Computed values

compound	symmetry	system	theory	remark	result	experimental value
OsSe2	Pa-3	-	PET-OMat (a learned potential that was trained on PBE), at its own relaxed structure and not DFT's	-	volume 18 Å³/atom	volume = 17.52 Å³/atom (diffraction)
CsYHgSe3	Cmcm	on the r2SCAN+rVV10 structure	LAK	-	calculated band gap 2.1 eV	band gap = 2.54 eV (orthorhombic, single crystal, (001) face, measured on (001) crystal face)
Mn3Si	Fm-3m	-	optB86b-vdW	-	formation energy -0.3 eV/atom	formation enthalpy = -114 kJ/mol, or -0.295 eV/atom (298 K)
manganomanganic oxide	I41/amd	-	optB86b-vdW	-	bulk modulus 131 GPa	bulk modulus = 137 GPa (hausmannite, powder, isothermal, K' assumed 4, diamond anvil cell XRD)
La3Ni	Pnma	-	BLYP	-	volume 33 Å³/atom	-
VCo3	P63/mmc	-	DFT-r2SCAN	-	volume 11 Å³/atom	VCo3 (P6/mmm): volume = 11.21 Å³/atom (diffraction)
B2 LaAg	-	on the r2SCAN structure	RPA	-	formation energy -0.2 eV/atom	-
spinel zinc chromite	-	-	DFT-HSE06	without LO-TO splitting	highest zone-center phonon 699 cm-1	highest zone-centre phonon = 692 cm⁻¹ (cubic spinel, single crystal, Raman scattering)
Li2EuGeS4	I-42m	-	PBE+D3	-	spin moment of Eu 6.78 μB	-
β-germanium disulphide	P21/c	-	BLYP	it relaxed far from the starting structure	formation energy -0.3 eV/atom	formation enthalpy = -125 kJ/mol (at 298 K, by fluorine bomb calorimetry)
PbCl2-type tin dichloride	-	on the r2SCAN+rVV10 structure	QSGW	-	calculated band gap 5.5 eV	band gap = 3.9 eV
orthorhombic CaZrO3	Pnma	-	optB86b-vdW	-	elastic constant C33 257 GPa; elastic constant C44 80.7 GPa; elastic constant C66 92.3 GPa	-
GdCd4O(BO3)3	Cm	-	revPBE	-	calculated least direct gap 2.07 eV	-
AlB2-type uranium diboride	-	-	r2SCANh	-	volume 11 Å³/atom	volume = 11.28 Å³/atom (diffraction)
pentasilver orthoperiodate	R-3c	on the r2SCAN structure	r2SCAN0	-	calculated band gap 2.1 eV	band gap = 1.4 eV (optical)
Cs2Hg6S7	P42nm	on the r2SCAN+rVV10 structure	an optimally tuned hybrid with spin-orbit coupling	-	calculated least direct gap 1.92 eV	band gap = 1.63 eV (tetragonal)